Formula; Symmetry; Case; Functional; Calculated E_gap [eV]; experiment
rhombohedral Bi2Se2Te; R3m; +3% biaxial strain in the (0001) plane, other dimensions held; evGW0@r2SCAN; 0.78; unstrained Bi2Se2Te (alloy, R-3m): band gap = 0.25 eV (ARPES at 10-80 K)
stannite-type Cu2CdSiTe4; -; -; revPBE0; 1.97; -
cubic SnTe2; Pa-3; started as Pbca; rVV10; 0.00; -
rhombohedral NaYSSe; R3m; +3% shear strain between [0001] and [1-100]; HSE; 2.88; -
orthorhombic C2H2N2S; Pnma; -; PBE0; 3.89; -
monoclinic P2O3; P21/m; -; HSE06+D3(BJ); 4.85; -
trigonal HgMnTe2; P3m1; on the lattice of HgZnTe2; LDA+SOC; 0.00; -
hexagonal SO3; P6322; -; LDA; 0.00; -
rhombohedral SrAsH; R3m; +1.5% biaxial strain in the (0001) plane; r2SCAN-L; 0.98; -
monoclinic ferrocene (C10H10Fe); -; at 3 GPa; TASK; 3.28; -
InSiTe3; -; two-dimensional structure, +1.5% biaxial strain in its plane; LDA; 0.85; -
orthorhombic Ag2Se; Cmcm; on the lattice of Ag2S; GGA-PBEsol; 0.60; unstrained Ag2Se (P212121): band gap = 0.08 eV (293 K)